DFT results

| crystal | space group | functional | cell volume per atom [Å³ per atom] | measured |
|---|---|---|---|---|
| SrPbAc2Ni2Ru2O12 | P-1 | r²SCAN | 12 | - |
| Sr3IrO5 | Pnnm | r²SCAN | 15 | - |
| Cs3PrN2 | P-421m | r²SCAN | 60 | - |
| TiWO5 | P-1 | r2SCAN+rVV10 | 11 | - |
| HfMnP | Pnma | revTPSS | 14 | - |
| ordered K0.5Li0.5O | Cmme | r²SCAN | 12 | - |
| Ba2Mn2Co4Ni4Be3Si3As4 | I4/mmm | r²SCAN | 15 | - |
| TiCu3P2 | C2/m | r2SCAN+rVV10 | 13 | - |
| Y4ZrRh6Ge6 | Im-3m | r²SCAN | 18 | - |
| ordered Mg0.5Zn0.5S | I-42d | r2SCAN+rVV10 | 21 | - |
| Lu2RuO5 | Pnma | r²SCAN | 13 | - |
| AlTi2N3 | P63mc | r²SCAN | 10 | - |
| HfPtGe | Pnma | r²SCAN | 17 | - |
| WZn3As4 | P3m1 | r2SCAN+rVV10 | 20 | - |
| CaBiO(PO4) | P-1 | r2SCAN+rVV10 | 14 | - |
| VNi3 | Pmmn | r²SCAN | 11 | VNi3 (I4/mmm): volume 11.31 Å³/atom (diffraction) |